First-principles data

## TiZrSrBaO6 (Pmmm, #47), uniaxial [010] strain of -2.4%
HSE06 results
calculated band gap: 3.66 eV

## SnTiSr2O6 (P4/mmm, #123)
r2SCAN results
calculated band gap: 2.34 eV

## LaLuO3 (P3m1)
HSE06@PBE results
calculated band gap: 5.98 eV
experimental value: LaLuO3 (Pnma): optical gap = 5.6 eV (at an unstated temperature, on a single crystal)

## B4AlSbAs4 (Cm)
GLLB-SC results
calculated band gap: 1.11 eV